First-principles data

PET-OMat-S (machine-learned potential) run on PtAuZn2Ge2 [R3m] finished: B_0 = 93 GPa
GGA-PBEsol run on L12 YAl3 [Pm-3m] finished: B_0 = 81 GPa
GGA-PBE run on lithium arsenide Li3As [Fm-3m] finished: B_0 = 39 GPa
PET-MAD-S 1.6 (machine-learned potential) run on LiI [Fm-3m] finished: B_0 = 21 GPa; vs experimental value: bulk modulus 17.2 GPa (rocksalt, 298 K, isothermal, from compiled compressibilities)
MACE-MPA-0 (machine-learned potential) run on intermetallic MnCo5Pd2 [P3m1] finished: B_0 = 156 GPa
PET-OMAD-S (machine-learned potential) run on tantalum niobium nitride Ta2NbN3 [Imm2], Imm2-ordered, unlike-pair fraction 50% finished: B_0 = 310 GPa
PET-OMAD-S (machine-learned potential) run on tantalum niobium phosphide TaNbP2 [P-6m2] finished: B_0 = 186 GPa
MACE-MPA-0 (machine-learned potential) run on GePbC [P3m1] finished: B_0 = 57 GPa
MACE-MPA-0 (machine-learned potential) run on TaSiC2 [P63mc] finished: B_0 = 163 GPa
PBE+D3(BJ) run on AgAsBr4 [C2/m] finished: B_0 = 17 GPa
PET-OMat-S (machine-learned potential) run on intermetallic ZrNb2 [Fd-3m] finished: B_0 = 131 GPa
GGA-PBE run on sodium lithium niobium oxide NaLiNb2O4 [P-3m1] finished: B_0 = 152 GPa
MACE-MPA-0 (machine-learned potential) run on NbSi3C4 [P-4m2] finished: B_0 = 179 GPa
GGA-PBE run on tin germanide SnGe7 [P3m1] finished: B_0 = 54 GPa
PBE+D3(BJ) run on Sb2SeTe2 [R3m] finished: B_0 = 42 GPa; vs experimental value: Sb2SeTe2 (R-3m): bulk modulus 44 GPa (powder, high-pressure X-ray diffraction)
r²SCAN run on B2NP [P3m1] finished: B_0 = 224 GPa